Computed values

Calculations on the (110) surface of anatase TiO2 in I41/amd (6.7 Å film) with LDA yield a surface energy per unit area of 1.7 J/m2. Experiment gives TiO2 (anatase, I41/amd) a mean surface energy of 0.7 J/m². With HSE06, we obtain for the (001) face of orthorhombic Pd1 Sb1 Zr1 in Pnma (film thickness 4.0 Å) a workfunction of 3.9 eV. Calculations on the (111) surface of Ti3In in Pm-3m (9.5 Å film) with PBEsol yield a surface energy per unit area of 1.8 J/m2. Calculations on the (100) face of tetragonal Ag2 Al1 B1 O4 in I-4 (film thickness 12.0 Å) with HSE06 yield a surface energy per unit area of 1.3 J/m2. Calculations on the Va_{Au}[0] defect (site 2 of 3) in orthorhombic Au3 Y4 Zn1 in Pmm2 (32-atom supercell, referenced to the pure elements) with r2SCAN yield a formation enthalpy of 2.3 eV. Calculations on the (11-20) surface of MgLu2TiO6 in R-3 (8.1 Å film) with HISS yield a conduction band minimum below the vacuum level of 1.9 eV. With r2SCAN, we obtain for Hg2OS in I-42d a C44 of 14.47 GPa, a ν (Hill average) of 0.448, a polycrystalline longitudinal elastic wave velocity vl of 3.155 km s⁻¹, an isotropic aggregate VS of 0.972 km s⁻¹ and a θD from the mean sound velocity of 118.4 K. With vdW-DF2, we obtain for the (11-20) face of rhombohedral lead hafnate in R-3 (film thickness 11.3 Å) a calculated band gap of 3.3 eV. In experiments on bulk PbHfO3 (perovskite, Pbam), the band gap is 3.4 eV (optical measurement). With PBEsol, we obtain for a film with its surfaces parallel to the (11-20) planes of Au4 In1 Mg1 Sc2 (thickness ≈ 12 Å, indexed as {110} in the underlying cubic cell, Al substituted for the outermost In) an avg. NN distance rNN of 2.777 Å, a thickness between the outermost atoms of 9.470 Å and a dNN between a substituted site and the rest of the film of 2.716 Å. Calculations on HfAgZn in I4mm with mBEEF yield a calculated band gap of 0.0 eV. With rVV10, we obtain for an isolated sheet of monoclinic ordered SnS1.6Se0.4 in C2/m (2-layer) a conduction band minimum below the vacuum level of 5.5 eV. With HSE06, we obtain for the (11-20) face of rhombohedral Al1 N1 V2 in R-3m (film thickness 5.7 Å) a DOS near EF (about ±0.2 eV) of 0.495 states/eV per atom. Calculations on the (100) surface of YMn2GeSi in I4mm (3.9 Å film) with r2SCAN (remark: doubtful: it includes the strain energy of another functional's geometry) yield a surface energy per unit area of 1.7 J/m2. Calculations on the (010) face of orthorhombic Al4 Cu1 Nb1 Ru4 in Amm2 (film thickness 4.2 Å) with HSE06 yield a DOS near EF (about ±0.2 eV) of 0.411 states/eV per atom. Calculations on the (11-20) face of trigonal Ag1 Cu2 in P3112 (film thickness 8.4 Å) with r2SCAN+SOC (remark: doubtful: it includes the strain energy of another functional's geometry) yield a surface energy per unit area of 1.4 J/m2. Calculations on a neutral U vacancy in Cs2U2O7 in C2/m (33-atom cell) with optB88-vdW+U yield a maximum site-projected spin moment of 0.348 μ_B.